Computed values

Calculations on SbAsO3 [#14] with HSE06+D3 yield a lattice constant a of 4.589 Å, a unit-cell parameter b of 13.29 Å, a c-axis lattice parameter of 6.792 Å, a D_calc of 4.882 g/cm³, a ⟨dNN⟩ of 1.822 Å and a lattice parameter β (conventional cell) of 126.5 deg. Measurements on it find a = 4.58, b = 13.16 Å (X-ray diffraction, on the paper's own axes). With r2SCAN+D3(BJ), we obtain for ZrSnPtSe6 [#156] a lattice constant a of 3.771 Å and a c-axis lattice parameter of 17.76 Å. With r2SCAN, we obtain for TiTaN [#156] a lattice constant a of 3.026 Å and a c-axis lattice parameter of 4.835 Å. With r2SCAN+D3(BJ), we obtain for the Bi_{S} defect in 1T-TiS2 (1 in 18) a lattice constant a of 3.399 Å, a c-axis lattice parameter of 5.847 Å, an average bond length at the dopant site (3 nearest neighbors) of 2.980 Å and a per-atom volume change ΔV/V0 of 2.352 %. With r2SCAN, we obtain for Ge substituting for P in CaZn2P2 [P-3m1] (1 in 12) a lattice constant a of 4.021 Å, a c-axis lattice parameter of 6.845 Å, an average bond length at the dopant site (4 nearest neighbors) of 2.477 Å and a per-atom volume change ΔV/V0 of 0.713 %. Calculations on Si substituting for N in In4NP3 [Pmm2] (1 in 4) with r2SCAN yield a lattice constant a of 4.054 Å, a unit-cell parameter b of 8.140 Å, a c-axis lattice parameter of 5.721 Å, an average bond length at the dopant site (4 nearest neighbors) of 2.572 Å and a per-atom volume change ΔV/V0 of 3.399 %. Calculations on ordered Ga0.5Al0.5P [#5] with HSE06 yield a lattice constant a of 5.472 Å, a unit-cell parameter b of 16.41 Å, a c-axis lattice parameter of 5.472 Å and a lattice parameter β (conventional cell) of 90.00 deg. With r2SCAN, we obtain for the Al_{Si} defect (4-fold site) in La2Cu4ZnSi3 [#21] (1 in 9) a lattice constant a of 5.912 Å, a unit-cell parameter b of 5.916 Å, a c-axis lattice parameter of 9.940 Å, an average bond length at the dopant site (4 nearest neighbors) of 2.527 Å and a per-atom volume change ΔV/V0 of 0.807 %. Calculations on ceria (CeO2) [Fm-3m] with HSE06 yield a lattice constant a of 5.394 Å, a D_calc of 7.282 g/cm³, a ⟨dNN⟩ of 2.336 Å and a closest atom–atom distance of 2.336 Å. Experiment gives it a = 5.411 Å (cerianite) and a density of 7.13 g/cm³ (298 K). Calculations on the Si_{Al} defect (site 1 of 2) in Ga3Al2BAs6 [#156] (1 in 6) with r2SCAN yield a lattice constant a of 3.913 Å, a c-axis lattice parameter of 19.27 Å, an average bond length at the dopant site (4 nearest neighbors) of 2.377 Å and a per-atom volume change ΔV/V0 of -0.205 %. With r2SCAN, we obtain for Ir3Al4 [R-3m] a lattice constant a of 4.213 Å, a c-axis lattice parameter of 20.22 Å, a D_calc of 10.97 g/cm³, a ⟨dNN⟩ of 2.515 Å and a closest atom–atom distance of 2.492 Å. Calculations on Pd8Ge [#139] with r2SCAN yield a lattice constant a of 8.231 Å and a c-axis lattice parameter of 3.936 Å. Calculations on Ba2RhCu2 [#166] with r2SCAN yield a lattice constant a of 4.339 Å and a c-axis lattice parameter of 28.35 Å. Calculations on Co2Ni3Cu2Al7 [#38] with PBEsol yield a lattice constant a of 2.854 Å, a unit-cell parameter b of 4.075 Å, a c-axis lattice parameter of 28.65 Å, a D_calc of 6.080 g/cm³, a ⟨dNN⟩ of 2.464 Å and an average distance d_avg from Co to the 8 nearest atoms of 2.467 Å. Calculations on Zn substituting for Al (8-fold site) in NbCo2Al3 [P4/mmm] (1 in 12) with r2SCAN yield a lattice constant a of 2.842 Å, a c-axis lattice parameter of 9.667 Å, an average bond length at the dopant site (8 nearest neighbors) of 2.474 Å and a per-atom volume change ΔV/V0 of 0.004 %. Calculations on the P_{O} defect (site 3 of 3) in Ba3La4O9 [#146] (1 in 18) with r2SCAN yield a lattice constant a of 6.424 Å, a c-axis lattice parameter of 27.46 Å, an average bond length at the dopant site (4 nearest neighbors) of 3.039 Å and a per-atom volume change ΔV/V0 of 2.827 %. With r2SCAN, we obtain for CuFe2S3 [Pnma] a lattice constant a of 5.987 Å, a unit-cell parameter b of 9.963 Å, a c-axis lattice parameter of 6.136 Å, a D_calc of 4.925 g/cm³, a ⟨dNN⟩ of 2.133 Å and a closest atom–atom distance of 2.095 Å. Experiment gives CuFe2S3 (cubanite, Pnma) a density of 4.026 g/cm³ (X-ray density). With r2SCAN, we obtain for Rh substituting for V in α-V2O5 [Pmmn] (1 in 8) a lattice constant a of 3.558 Å, a unit-cell parameter b of 11.75 Å, a c-axis lattice parameter of 4.232 Å, an average bond length at the dopant site (5 nearest neighbors) of 1.917 Å and a per-atom volume change ΔV/V0 of -0.777 %. Calculations on Ba3Pd2Ge4 [#12] with r2SCAN yield a lattice constant a of 12.68 Å, a unit-cell parameter b of 4.227 Å, a c-axis lattice parameter of 9.166 Å, a D_calc of 6.214 g/cm³, a ⟨dNN⟩ of 2.815 Å and a lattice parameter β (conventional cell) of 95.25 deg. Calculations on LaPdSi [#198] with r2SCAN yield a lattice constant a of 6.469 Å. With r2SCAN, we obtain for W8Cr [I4/mmm] a lattice constant a of 9.409 Å and a c-axis lattice parameter of 3.145 Å. With r2SCAN, we obtain for the Si_{Ga} defect (next to 4 Sb) in In2Ga2PSb3 [#38] (1 in 8) a lattice constant a of 4.376 Å, a unit-cell parameter b of 8.757 Å, a c-axis lattice parameter of 12.38 Å, an average bond length at the dopant site (4 nearest neighbors) of 2.595 Å and a per-atom volume change ΔV/V0 of 0.260 %. With r2SCAN, we obtain for the Ge_{As} defect in GaAs [#136] (1 in 16) a lattice constant a of 6.909 Å, a c-axis lattice parameter of 4.026 Å, an average bond length at the dopant site (4 nearest neighbors) of 2.427 Å and a per-atom volume change ΔV/V0 of 0.054 %. Calculations on the Bi_{Hf} defect (site 3 of 3) in Hf5N2 [#2] (1 in 20) with r2SCAN yield a lattice constant a of 5.618 Å, a unit-cell parameter b of 6.077 Å, a c-axis lattice parameter of 7.594 Å, an average bond length at the dopant site (3 nearest neighbors) of 2.618 Å and a per-atom volume change ΔV/V0 of 1.502 %.